Computed values

crystal	symmetry	system	theory	remark	highest zone-center phonon [cm-1]	measured
AuGeSb	P2₁3, No. 198	-	HSE06	without LO-TO splitting	202	-
CaCuF₆	R3̄, No. 148	(0001) in-plane biaxial strain of +1.6%	r2SCAN	without LO-TO splitting	568	-
Hf₃Au₂	I4/mmm, No. 139	-	r2SCAN	without LO-TO splitting	146	-
Ta₂WCu	Fm3̄m, No. 225	-	AM05	without LO-TO splitting	188	-
Ta4TiW5	P4/mmm	-	PET-OMAD-S (machine-learned potential)	without LO-TO splitting	265	-
Ti3Rh	Pm-3m	-	HSE06	without LO-TO splitting	313	-
AgAlGeS4	I-4	-	HSE06	without LO-TO splitting	432	-
B₃N₂As	I4̄m2, No. 119	pressure: 5 GPa	r2SCAN	without LO-TO splitting	1026	-
Y₃GaAlN₅	I4mm, No. 107	-	HSE06	without LO-TO splitting	717	-
CO₂	Pnma, No. 62	pressure: 2 GPa	PET-OMAD-S+D3(BJ) (machine-learned potential)	without LO-TO splitting	2397	CO2 (alpha-CO2 (cubic), Pa-3): highest zone-centre phonon = 2344 cm⁻¹ (film, 65 K, infrared transmission spectroscopy)
Cu2Ge4Sb5As	Cm	-	r2SCAN	without LO-TO splitting	248	-
Ga₃Al₂AsN₂P₂	Cm, No. 8	-	PET-OMAD-S (machine-learned potential)	without LO-TO splitting	672	-
K₂CdSiSe₄	I4̄2m, No. 121	-	HSE06	without LO-TO splitting	415	-
BaNiO3	P63mc	-3% uniaxial strain along [11-20]	PBEsol	without LO-TO splitting	644	-
LuCuSi	P6₃/mmc, No. 194	-	PET-OMAD-S (machine-learned potential)	without LO-TO splitting	336	-
Ba₂Ca₂SiGeO₈	Pm, No. 6	-	HSE06	without LO-TO splitting	929	-
La₃CaAu	Pm3̄m, No. 221	-	PBEsol	without LO-TO splitting	154	-
GaAl₃N₂Sb₂	Cmm2, No. 35	-	LDA	without LO-TO splitting	750	-
NaInH₄	Cmcm, No. 63	-	r²SCAN+D3(BJ)	without LO-TO splitting	1748	-
1T-SnSe₂	P3̄m1, No. 164	(0001) in-plane biaxial strain of +1.5%	rev-vdW-DF2	without LO-TO splitting	227	-
Al₄N₃P	Pm, No. 6	(001) in-plane biaxial strain of +3%	HSE06	without LO-TO splitting	704	-
Ga₃AlN₂P₂	Cmm2, No. 35	-	PET-OMAD-S (machine-learned potential)	without LO-TO splitting	549	-
ScCuOSe	P4/nmm, No. 129	-	PET-OMat-S (machine-learned potential)	without LO-TO splitting	540	-
Heusler NbRu2Ga	Fm-3m	-	HSE06	without LO-TO splitting	253	-